Computed values

When SrCaSi2N4 [P2_1] is calculated with PBE0, the bandgap calculated with the PBE0 hybrid functional is 5.41 eV.
When sodium yttrium sulfide [R-3m] is calculated with PBE0, the bandgap calculated with the PBE0 hybrid functional is 3.97 eV. As measured, NaYS2 (R-3m) has a band gap of 4.01 eV (doped, band edge in photoluminescence excitation).
When Be3OF4 [Amm2] is calculated with PBE0, the bandgap calculated with the PBE0 hybrid functional is 11.17 eV.
When magnesium metaborate [C2/c] is calculated with PBE0, the bandgap calculated with the PBE0 hybrid functional is 7.80 eV.
We ran PBE0 on yttrium monoaluminate [Pnma] and found that its bandgap calculated with the PBE0 hybrid functional is 8.13 eV.
When ilmenite-type sodium manganese trichloride is calculated with PBE0, the bandgap calculated with the PBE0 hybrid functional is 6.11 eV.
We ran PBE0 on cristobalite-type BPO4 [I-4] and found that its bandgap calculated with the PBE0 hybrid functional is 10.29 eV.
When half-Heusler titanium nickel stannide is calculated with PBE0, the bandgap calculated with the PBE0 hybrid functional is 1.25 eV.
When SrAlSiN3 [P2_1] is calculated with PBE0, the bandgap calculated with the PBE0 hybrid functional is 5.35 eV.
When manganese hexafluorosilicate [P312] is calculated with PBE0, the bandgap calculated with the PBE0 hybrid functional is 7.81 eV.
We ran PBE0 on Ca2LaRuO6 [P21] and found that its bandgap calculated with the PBE0 hybrid functional is 3.49 eV.
When cubic rubidium perchlorate is calculated with PBE0, the bandgap calculated with the PBE0 hybrid functional is 8.01 eV.